Calculations on BaAg2SiS3Se (#36) with PBEsol yield an energy of formation of -0.89 eV per atom. Calculations on VSi (P213) with rMS-RPBEl yield a density of states within about 0.2 eV of the Fermi level of 0.470 states/eV per atom. With r²SCAN, we obtain for CuAu-type NbIr (uniaxial [001] strain of +1%) (remark: doubtful) an energy relative to the unstrained cell of 1.665 meV/atom. With MACE-MPA-0 (machine-learned potential), we obtain for CeMnFeGe2 (#119) an elastic constant C44 of 63.64 GPa, a Poisson's ratio (Hill average) of 0.273, a longitudinal speed of sound in a polycrystal of 4.535 km/s, a transverse speed of sound in a polycrystal of 2.534 km/s and an elastic Debye temperature of 325.8 K. Calculations on Au5Zn4Sn (#123) with vdW-DF3-opt2 (remark: doubtful) yield a density of states within about 0.2 eV of the Fermi level of 0.283 states/eV per atom. With PBEsol, we obtain for RuAuF6 (#166) (remark: doubtful) a hole mass (harmonic mean over directions) of 3.123 m_e. With WC, we obtain for antiperovskite Ti3AlN (ε = +3.6% along [001], all other strain components zero) a computed band gap of 0.00 eV. Calculations on SrMgAg2In2 (#164) (+0.5% biaxial strain parallel to (0001)) with PET-OMat-S (machine-learned potential) yield an energy relative to the unstrained cell of 0.468 meV/atom and a mean in-plane stress, positive in tension of 0.579 GPa. With r2SCAN+rVV10, we obtain for ZnV2O2F8 (#12) (1 GPa) a computed band gap of 3.47 eV. Calculations on ordered Ca2Mg0.5Cd0.5PAs (#8) (+1% biaxial strain parallel to (001), zero out-of-plane strain) with PBEsol yield a mean electron mass of 0.35 electron masses. Calculations on Li9NO3 (#221) with PBEsol (remark: without LO-TO splitting) yield a top optical phonon of 804 cm⁻¹. Calculations on VSnSe2Te2 (#10) with rVV10 (remark: not the ground state) yield an energy of formation of -0.28 eV per atom. Calculations on BiAlO3 (R3m) with rSCAN yield a volume of 11.1 Å³ per atom. Calculations on CaCuSbTe3 (P21/m) with SG4 yield a mean electron mass of 0.21 electron masses. Calculations on CsLaCdTe3 (#63) (uniaxial [100] strain of -0.75%) with PET-OMat-S (machine-learned potential) yield a volume of 41.8 Å³ per atom. Experiment gives unstrained CsLaCdTe3 (Cmcm) a volume of 39.28 Å³/atom (293 K, diffraction). Calculations on Cs3Au2I (#123) with r²SCAN yield a hole mass (harmonic mean over directions) of 0.410 m_e, a shear modulus (Hill average) of 7.96 GPa, a Young's modulus (Hill average) of 19.85 GPa, an elastic constant C11 of 24.00 GPa and an elastic constant C12 of 7.89 GPa. With HSE06, we obtain for FeMn3Pd3 (#8) (remark: not the ground state) a density of states within about 0.2 eV of the Fermi level of 0.311 states/eV per atom, a spin polarisation near the Fermi level of -28.98 % and a largest spin moment on one atom of 4.327 μB. Calculations on ZnCuAg3 (#8) with r²SCAN yield a mean distance from the Cu site to its 12 nearest neighbours of 2.784 Å. Calculations on Lu3PBi2 (#164) (-0.75% biaxial strain parallel to (0001)) with revTPSS yield a computed band gap of 0.00 eV. Calculations on Al4GaN4As (#119) (uniaxial [001] strain of -1.5%) with r²SCAN yield a refractive index at 193 nm of 2.647 and an extinction coefficient at 193 nm of 1.769. Calculations on W2CoPt2Ni (#99) (in the Fe2CoPt2Ni lattice) with HSE06 yield a density of states within about 0.2 eV of the Fermi level of 0.421 states/eV per atom, a spin polarisation near the Fermi level of 18.13 % and a largest spin moment on one atom of 2.013 μB. Calculations on rock salt cadmium sulfide (#225) (+1.2% biaxial strain parallel to (111)) with revM11 yield a computed band gap of 5.70 eV. Experimentally, unstrained CdS (P63mc) has a band gap of 2.4 eV (bulk). Calculations on ordered AlTe0.5Se0.5 (#164) with BEEF-vdW yield an energy of formation of -0.52 eV per atom. Calculations on A15 Cr3Rh (-1% biaxial strain parallel to (001)) with HISS yield a volume of 11.7 Å³ per atom.